Calculated properties

Cu2Au13 (P-1) by r²SCAN => crystal density 17.68 g/cm³, decomposition energy (negative if stable) 13 meV atom⁻¹, cohesive energy 3.49 eV atom⁻¹, DOS at the Fermi level 0.26 per eV per atom
orthorhombic Ba4P2S(001) slab (Pnma) by r2SCAN+rVV10 => E_vac − E_VBM 1.73 eV
Ti3Si2 (P63/mmc) by r²SCAN => bulk modulus K 149 GPa
Tm2InSi2 (P4/mbm), (211) surface by r²SCAN => specific surface energy 1.05 J/m²
orthorhombic LaAg7Al5 intermetallic (Imm2) by r²SCAN => atomic volume 18.0 Å3/atom
triclinic Bi4V2W2O17 (bismuth vanadium tungsten oxide) (P1) by r2SCAN+U (remark: the crystal is unstable) => O2 release energy 2.43 eV per molecule
Pt3Tl2 (P63/mmc) by r²SCAN => atomic volume 24.0 Å3/atom
La23MoO24(O2)12 (Pm) by r²SCAN => net spin moment 0.04 μB per atom
monoclinic B3AsO6 (C2/c) by r²SCAN => atomic volume 12.7 Å3/atom
hexagonal Li6Ca2Ir6As7 (lithium calcium iridium arsenide) (P-6) by r2SCAN+rVV10 => bulk modulus K 116 GPa
cubic AgAl5S8 (silver aluminum sulfide) (F-43m) by r²SCAN => heat of formation -1.12 eV atom⁻¹
triclinic MgIn30TcSe40S8 (P1) by r2SCAN+rVV10 => G 21 GPa, Young's modulus of elasticity 55 GPa
triclinic GdY7Si8O28 (P1) by r²SCAN (remark: the magnetic order is undecided) => largest local moment 6.85 μB, saturation magnetic polarisation J_s 0.14 T, E(lowest non-FM order) − E(FM) 0.0 meV per magnetic atom
rhombohedral TlSbO3 (R3m) by r2SCAN+rVV10 => atomic volume 14.6 Å3/atom [observed: TlSbO3 (P6322): volume 17.40 Å³/atom (diffraction)]
ZrTi5N4 (C2/m), (100) surface by r²SCAN (remark: on the Ti2N side of (100), nearest to Ti) => dissociation barrier of adsorbed H2O (r2SCAN) 0.15 eV, r2SCAN TS energy for H2O dissociation relative to the gas-phase molecule and clean surface -0.71 eV
tetragonal RhTaVO6 (rhodium tantalum vanadium oxide) (P4_2nm) by r2SCAN+U => heat of formation -2.35 eV atom⁻¹